DFT results

Within GGA-PBE, PtB (space group P63/mmc) is found to have a calculated electronic band gap of 0.00 eV.
Zn₃BeS₄ (space group R3m, rhombohedral) was studied in HSE06, where its calculated electronic band gap equals 3.88 eV.
Within evGW0, LiMgAlO₃ (space group C2/m, monoclinic) is found to have a calculated electronic band gap of 9.69 eV.
Within r²SCAN, NaLaPd2 (space group Fm-3m) is found to have a calculated electronic band gap of 0.00 eV.
Within r²SCAN, EuSi₂F (space group R3̄m, rhombohedral) is found to have a calculated electronic band gap of 0.00 eV.
Within r²SCAN, CdZn (space group R3̄m, rhombohedral) (no spin) is found to have a calculated electronic band gap of 0.00 eV.
Within r²SCAN, PrNiP (space group P6₃/mmc, hexagonal) (remark: 4f levels left out) is found to have a calculated electronic band gap of 0.00 eV.
BaCu₂S₂ (space group C2/m, monoclinic) was studied in HSE06, where its calculated electronic band gap equals 1.68 eV. As measured, BaCu2S2 (α, Pnma) has a band gap of 2.3 eV.
Within GGA-PBE, LaAu (space group Pnma, orthorhombic) is found to have a calculated electronic band gap of 0.00 eV.
ThNF (space group R3̄m, rhombohedral) was studied in r²SCAN, where its calculated electronic band gap equals 2.58 eV. In experiments on it, the band gap is 3.0 eV (approximate experimental value).
Within r²SCAN, CeMn₂Ge₂ (space group I4/mmm, tetragonal) is found to have a calculated electronic band gap of 0.00 eV.
Within r²SCAN, Ca₃Pd (space group Pnma, orthorhombic) is found to have a calculated electronic band gap of 0.00 eV.